{"compound": "SbHCl2", "space_group": "P21/m", "method": "r2SCAN+D4", "formation energy from the elements [eV/atom]": -0.63}
{"compound": "LiNiFeO3", "space_group": "P3m1", "method": "r2SCAN meta-GGA", "ρ_calc [g/cm3]": 5.10, "cohesive energy of the solid [eV/atom]": 4.83}
{"compound": "lithium cobaltate", "space_group": "Pmmn, #59", "observed": "LiCoO2 (R-3m): volume = 8.06 Å³/atom (diffraction)", "method": "r2SCAN meta-GGA", "cell volume per atom [Å³ per atom]": 8.0}
{"compound": "HgPdSe2", "space_group": "C2/m", "method": "vdW-DF-cx", "magnetic moment per atom [Bohr magnetons per atom]": 0.00}
{"compound": "rubidium copper carbide RbCuC2", "space_group": "P4/mmm, #123", "observed": "volume = 24.47 Å³/atom (diffraction)", "method": "r2SCAN+rVV10", "cell volume per atom [Å³ per atom]": 24.2}
{"compound": "potassium manganese telluride K2MnTe2", "space_group": "Ibam, #72", "method": "HSE06 hybrid DFT", "theoretical energy gap [eV]": 3.20}
{"compound": "vanadium(III) iodide", "space_group": "P63/mcm, #193", "method": "r2SCAN+rVV10", "maximum spin polarization of the current over all directions [%]": 0.0, "maximum altermagnetic splitting ΔE_max [eV]": 0.00, "average altermagnetic (AM) splitting of opposite-spin bands [eV]": 0.000, "altermagnetic (AM) stabilisation energy ΔE = min(E_non-AM) − min(EAM) [meV per magnetic atom]": -42.3}
{"compound": "ordered MoNI0.5Cl2.5", "space_group": "P-1, #2", "method": "r2SCAN+D4", "cell volume per atom [Å³ per atom]": 26.3}
{"compound": "sodium titanium tantalum oxide NaTiTaO5", "space_group": "P21/m, #11", "method": "r2SCAN meta-GGA", "magnetic moment per atom [Bohr magnetons per atom]": 0.00}
{"compound": "Sr2MgMn2P2O2", "space_group": "I-4m2, #119", "method": "r2SCAN meta-GGA", "theoretical energy gap [eV]": 0.00}
{"compound": "ordered Cs0.5Li0.5BF4", "space_group": "R-3, #148", "method": "HSE06 hybrid DFT", "theoretical min. direct gap [eV]": 10.18, "ρ_calc [g/cm3]": 2.91, "E_compound − E_competing phases [meV atom⁻¹]": 12}
{"compound": "lithium manganese mercury oxide Li2Mn2Hg13O3", "space_group": "P2/m, #10", "method": "r2SCAN meta-GGA", "magnetic moment per atom [Bohr magnetons per atom]": 0.00}
{"compound": "NaAg(CN)2", "space_group": "C2/c, #15", "method": "r2SCAN meta-GGA", "ρ_calc [g/cm3]": 2.95, "E_compound − E_competing phases [meV atom⁻¹]": 230, "cohesive energy of the solid [eV/atom]": 4.81}
{"compound": "Sc2Mg4Ga3", "space_group": "Amm2", "method": "r2SCAN meta-GGA", "cell volume per atom [Å³ per atom]": 19.9}
{"compound": "manganese mercury boride Mn3HgB", "space_group": "Pm-3m, #221", "method": "r2SCAN meta-GGA", "ρ_calc [g/cm3]": 8.90, "E_compound − E_competing phases [meV atom⁻¹]": 128, "cohesive energy of the solid [eV/atom]": 3.33, "DOS at the Fermi level [per eV per atom]": 0.31}
{"compound": "pyrite-type SiAs2", "space_group": "Pa-3", "observed": "SiAs2 (Pbam): density = 4.3 g/cm³", "method": "r2SCAN+rVV10", "ρ_calc [g/cm3]": 5.37, "E_compound − E_competing phases [meV atom⁻¹]": 107, "cohesive energy of the solid [eV/atom]": 3.64, "DOS at the Fermi level [per eV per atom]": 0.15}